PET-OMat-S (machine-learned potential) gives orthorhombic SnGeSi₄ in Imm2 a Debye temperature ΘD from the average sound velocity of 406.9 K.

r2SCAN gives monoclinic Al₂Ga₂P₃As(010) in Cm (thickness t = 9.8 Å) an IP of 5.66 eV.

optB88-vdW gives the (100) face of tetragonal barium lanthanum gallium oxide (BaLaGaO₄) in I4mm (thickness t = 6.0 Å) an IP of 3.99 eV.

PBE predicts that the (11-20) face of trigonal indium gallium aluminum arsenide (InGaAlAs₃) in P3m1 (thickness t = 4.1 Å) has an electron affinity (EA) of 3.47 eV.

r2SCAN gives a free-standing 2D crystal of trigonal magnesium aluminum hydride (MgAl₂H₈) in P-3m1 (1L) a computed band gap Eg of 5.39 eV.

HSE06@PBE gives orthorhombic LiNO₂(010) in Imm2 (thickness t = 12.9 Å) a computed direct gap Eg,dir of 3.815 eV.

MEAM (force field) gives MgAl in Pmma a largest normal-mode wavenumber at the simulation cell's Brillouin-zone center of 298.4 1/cm and a ΔH_mix from the P63/mmc end members Mg and Al of -17.34 meV per atom.

revPBE gives the (110) surface of TiSiO4 in I41md (8.8 Å film) a computed band gap Eg of 2.26 eV.

PBEsol predicts that Ge3Si5 in Cm has an average distance d_avg from Si to the 4 nearest atoms of 2.377 Å.

MS2 gives a neutral native selenium interstitial (Seᵢ) in rhombohedral NaH₆Al₃Se₂O₁₄ in R-3m (26-atom simulation cell, with respect to the elemental phases) (remark: doubtful: it includes the strain energy of another functional's geometry) an E_form of 3.47 eV.

EAM (force field) predicts that orthorhombic intermetallic TaNi₃(100) in Pmmn (thickness t = 4.2 Å) has a surface energy of 2.08 J m-2.

r2SCAN predicts that a neutral aluminum-site vacancy (V_Al) (next to 4 As) in monoclinic Ga₂Al₂PAs₃ in Pm (periodic cell with 32 atoms) (remark: doubtful: the moment doesn't fit the electron count, so bands are partly filled on this k-mesh) has a net spin magnetization integrated over the cell of 1.889 μ_B and a maximum atom-resolved spin moment of 0.165 μ_B.

MACE-MPA-0+D3(BJ) (machine-learned potential) gives orthorhombic magnesium tin oxide (MgSn₃O₄) in Pmm2 a lowest ω_opt(Γ) (< 0 if imaginary) of 69.09 1/cm.

PBE gives B2 CoFe in Pm-3m a magnetization M of 2.27 μB/atom. When it is measured, the saturation moment per atom is 2.5 μB (0 K).

PBEsol predicts that monoclinic indium gallium aluminum arsenide (In₂Ga₂AlAs₅) in Cm has an average volume per atom of 24.9 Å^3/atom.

PBE predicts that delafossite LaCuO2 in R-3m has an average volume per atom of 18.6 Å^3/atom. In experiments on it, the volume is 18.10 Å³/atom (diffraction).

PBE+D3 predicts that hexagonal CaKCO₃F(11-20) in P-6m2 (thickness t = 12.7 Å) has an electron affinity (EA) of 1.72 eV.

TPSS gives cubic strontium ruthenium iron oxide (Sr₂RuFeO₆) in Fm-3m (remark: not the ground state; doubtful) a DOS within ~0.4 eV of EF of 0.669 states/eV per atom, a DOS spin polarization near EF of 35.90 % and a maximum atom-resolved spin moment of 1.604 μ_B.

vdW-DF-cx predicts that Fe in Fm-3m (remark: doubtful) has an average volume per atom of 10.0 Å^3/atom. In experiments on Fe (Fm-3m), the volume is 11.58 Å³/atom (diffraction).

LDA predicts that a neutral C vacancy (site 2 of 2) in CSi2 in P3m1 (24-atom cell, Si-rich) (remark: doubtful: it includes the strain energy of another functional's geometry) has an E_form of 3.29 eV.

PBEsol gives an iron substitutional on cobalt (Fe_Co) in orthorhombic cobalt nickel silicide (CoNi₂Si₆) in Immm (site fraction 1/4) an energy of substitution of 0.09 eV.

PBEsol gives a carbon substitutional on nitrogen (C_N) (next to 3 In and 3 Sc) in rhombohedral scandium indium nitride (Sc₃InN₄) in R-3m (25% C doping) a computed energy separation between the highest filled and lowest empty states of 0.000 eV.

LDA predicts that neutral phosphorus on the indium site (P_In) in cubic sodium strontium indium phosphide (NaSrIn₃P₄) in P-43m (periodic cell with 36 atoms) has a computed energy separation between the highest filled and lowest empty states of 0.000 eV.

r2SCAN+D3(BJ) gives a phosphorus substitutional on selenium (P_Se) in trigonal Mo₂S₂SeTe in P3m1 (site fraction 1/4) an energy of substitution of 1.12 eV.

PET-OMat-S (machine-learned potential) gives the (001) surface of FeAsS in P21/c (7.9 Å film) a surface energy of 0.97 J m-2.

PBEsol predicts that cubic cesium tin lead chloride (Cs₄Sn₃PbCl₁₂) in Im-3m has an average electron effective mass of 0.17 mₑ.

LDA gives a free-standing 2D crystal of rhombohedral GeBiSbTe₄ in R3m (2 monolayers) (remark: doubtful) an IP of 4.89 eV.

vdW-DF-C09 gives As substituting for Se (site 1 of 3) in Mo2Se3Te in P3m1 (under -3% of biaxial strain in the (0001) plane, 1 in 12) (remark: doubtful: it includes the strain energy of another functional's geometry) an energy of substitution of 1.52 eV.

LDA gives the (10-10) face of rhombohedral hafnium zirconium carbide (HfZrC₂) in R-3m (thickness t = 5.7 Å) a DOS within ~0.2 eV of EF of 0.641 states/eV per atom.

PBEsol predicts that the (001) face of tetragonal copper titanium sulfide (Cu₄TiS₄) in I-42m (thickness t = 21.4 Å) (remark: doubtful: it includes the strain energy of another functional's geometry) has a surface energy of 0.30 J m-2.

PBE gives Li6MnCl8 in Fm-3m a Voigt–Reuss–Hill shear modulus of 16.19 GPa, a Hill-averaged Young's modulus of 40.56 GPa, an elastic stiffness c11 of 42.94 GPa, an elastic stiffness c12 of 19.53 GPa, an elastic stiffness c44 of 20.12 GPa and a largest normal-mode wavenumber at the simulation cell's Brillouin-zone center of 380.4 1/cm.

PBEsol gives monoclinic FeLa₂O₂S₂(010) in C2/m (thickness t = 7.8 Å) a magnetization M of 0.57 μB/atom.